{"compound": "Al2PAs(11-20) surface", "space_group": "P3m1", "system": "slab thickness = 6.0 Å", "method": "PBE+D2", "computed smallest direct gap [eV]": 1.401}
{"compound": "wurtzite BeO", "space_group": "P63mc", "system": "(10-10) surface, 4.7 Å film", "method": "HSE06@PBE", "computed smallest direct gap [eV]": 7.061, "measured": "bulk BeO (P63mc): band gap = 10.4 eV"}
{"compound": "VFeSb", "space_group": "F-43m", "method": "DFT-r2SCAN", "computed smallest direct gap [eV]": 1.259}
{"compound": "GaAl4As5", "space_group": "R3m", "system": "(11-20) surface, 4.1 Å film", "method": "DFT-PBE", "computed smallest direct gap [eV]": 1.995}
{"compound": "Al4BiAs2Sb", "space_group": "R3m", "system": "(11-20) surface, 4.3 Å film", "method": "DFT-PBE", "computed smallest direct gap [eV]": 1.752}
{"compound": "Al3BAs4(11-20) surface", "space_group": "R3m", "system": "slab thickness = 7.7 Å", "method": "DFT-HSE06", "computed smallest direct gap [eV]": 1.708}
{"compound": "wurtzite AlAs", "space_group": "P63mc", "system": "(11-20) surface, 12.1 Å film", "method": "DFT-PBE", "computed smallest direct gap [eV]": 1.679, "measured": "bulk AlAs (zinc blende, F-43m): smallest direct gap = 2.9 eV (photoresponse of surface barrier contact)"}
{"compound": "Ge4SSe3", "space_group": "Pmc21", "method": "HSE06@PBE", "computed smallest direct gap [eV]": 1.496}